DFT results

KSr(CO3)F [P-6m2] | r²SCAN | static dielectric constant κ: 11.1
Ba2InNbO6 [Fm-3m] | r²SCAN | static dielectric constant κ: 29.0; vs experiment: Ba(In0.5Nb0.5)O3 (alloy): static permittivity 39 (ceramic, microwave frequency)
Na₂(NO₂)(NO₃) [C2, no. 5] | r²SCAN | static dielectric constant κ: 6.2
CsAgBr₂ [Cmcm, no. 63] | r²SCAN | static dielectric constant κ: 9.0
K2Al2Sb2O7 [P-3m1] | r²SCAN | static dielectric constant κ: 7.1
ordered AgIn₀.₅Al₀.₅Te₂ [I4̄, no. 82] | r²SCAN+rVV10 | static dielectric constant κ: 10.7
Pb₂ThO₄ [I4/mmm, no. 139] | r²SCAN+rVV10 | static dielectric constant κ: 17.9
potassium iodate (KIO₃) [Pna2₁, no. 33] | r²SCAN | static dielectric constant κ: 8.3; vs experiment: KIO3 (P1): static permittivity 16.9 (at 2 MHz)
Pb₂HgO₂Br₂ [C2/m, no. 12] | r²SCAN+rVV10 | static dielectric constant κ: 22.3
ordered K₀.₅Na₀.₅AlSe₂ [C2, no. 5] | r²SCAN+rVV10 | static dielectric constant κ: 8.0
TiVN₃ [Cc, no. 9] | r²SCAN | static dielectric constant κ: 19.4
Ba3W2O9 [R-3c] | r²SCAN | static dielectric constant κ: 17.5
BaMg₂(PO₄)₂ [P2₁/c, no. 14] | r²SCAN | static dielectric constant κ: 6.7
Rb₂(N₃)I [P4/mbm, no. 127] | r²SCAN+rVV10 | static dielectric constant κ: 5.5
CaHgO₂ [R3̄m, no. 166] | HSE06 | static dielectric constant κ: 7.1
BaAg₂GeS₄ [I222, no. 23] | r²SCAN+rVV10 | static dielectric constant κ: 11.1
CaZnSn [F-43m] | HSE06 | static dielectric constant κ: 19.7
LiAgF₄ [C2/c, no. 15] | HSE06 | static dielectric constant κ: 5.4
BaCaSn [Pnma, no. 62] | r²SCAN | static dielectric constant κ: 26.0
Tl2TiF6 [P-3m1] | r²SCAN | static dielectric constant κ: 24.1
triclinic magnesium pyroborate | r²SCAN+rVV10 | static dielectric constant κ: 6.6; vs experiment: static permittivity 6.6 (polycrystal, 97% dense, dielectric resonator)
KGe2SbTe4 [C2/m] | r²SCAN+rVV10 | static dielectric constant κ: 96.3
AgGaGeSe₄ [I4̄, no. 82] | r²SCAN | static dielectric constant κ: 10.3
tetragonal lithium amide | r²SCAN | static dielectric constant κ: 6.2